| Crystal | Space group | System | Theory | Remark | Result | experimental value |
|---|---|---|---|---|---|---|
| AgInSTe | I2$_{1}$2$_{1}$2$_{1}$ | - | r2SCAN-L | - | effective mass of electrons 0.09 m_e | - |
| 1T-VTe$_{2}$ | P-3m1 | -4.5% (0001) biaxial strain, out-of-plane dimension fixed | rVV10 | - | min. optical phonon freq. at Γ (imag. as negative) 104.5 cm⁻¹ | - |
| ordered Cs$_{0.5}$Rb$_{0.5}$InI$_{3}$ | Cm | - | DFT-r2SCAN | without LO-TO splitting | ω$_{max}$(Γ) 201 cm⁻¹ | - |
| NaO | P6$_{3}$/mmc | - | DFT-r2SCAN | - | volume per atom 12 A^3/atom | NaO (P-62m): volume 12.40 Å³/atom (diffraction) |
| MgB$_{2}$C$_{2}$ | Pnnm | shear strain of +1.8% between the [010] and [001] directions | DFT-r2SCAN | - | min. optical phonon freq. at Γ (imag. as negative) 151.6 cm⁻¹; average high-frequency dielectric constant 7.714; long-wavelength refractive index n$_{∞}$ averaged over polarisation directions 2.777 | - |
| TiSn$_{2}$S$_{3}$Se$_{3}$ | R3 | - | r2SCAN+D3(BJ) | - | calculated energy gap 0.3 eV | - |
| Sr$_{2}$CaCu | P4mm | - | r2SCAN+rVV10 | - | formation enthalpy 0.1 eV per atom | - |
| CsTlCu$_{2}$Br$_{2}$Cl$_{2}$ | C2 | - | BEEF-vdW | - | formation enthalpy -1.1 eV per atom | - |
| Li$_{2}$SrSe$_{2}$ | P-3m1 | - | PET-OMat-S (machine-learned potential) | - | volume per atom 23 A^3/atom | - |
| rock-salt MgSe | Fm-3m | - | DFT (LDA) | - | volume per atom 20 A^3/atom | - |
| Mo3Co2Ni | P-6m2 | on the lattice of Mo3Ru2Ni | DFT-PBEsol | doubtful | magnetic moment 0.2 μB per atom | - |
| Sr$_{2}$Zn$_{2}$Sb$_{2}$O | P6$_{3}$/mmc | - | DFT-r2SCAN | - | calculated minimum direct band gap 1.366 eV | - |
| L10 VRh | - | - | DFT-PBEsol | - | electronic density of states near the Fermi level (within about 0.2 eV) 1.075 states/eV per atom; Fermi-surface average of v$_{F}$ 4.452 10⁵ m/s; polycrystalline shear modulus in the Voigt-Reuss-Hill approximation 109.0 GPa; Young's modulus E in the Hill approximation 286.9 GPa; elastic constant C$_{11}$ 462.0 GPa; elastic constant C$_{12}$ 119.7 GPa | - |
| RaMgPH | P3m1 | - | DFT-HSE06 | - | min. optical phonon freq. at Γ (imag. as negative) 119.4 cm⁻¹ | - |
| Cs$_{2}$KCuF$_{6}$ double perovskite | - | biaxial ε$_{∥}$ = -1.6%, (111) plane | r2SCAN+rVV10 | - | highest spin magnetic moment among all atomic sites 1.231 Bohr magnetons; strain energy 1.971 meV atom⁻¹; mean in-plane stress σ$_{∥}$ (positive = tensile) -1.161 GPa | - |
| ZrTiFeAl$_{3}$ | R3m | - | DFT-r2SCAN | doubtful | electronic density of states near the Fermi level (within about 0.2 eV) 0.739 states/eV per atom; spin polarization P close to the Fermi level 19.53 %; highest spin magnetic moment among all atomic sites 2.540 Bohr magnetons | - |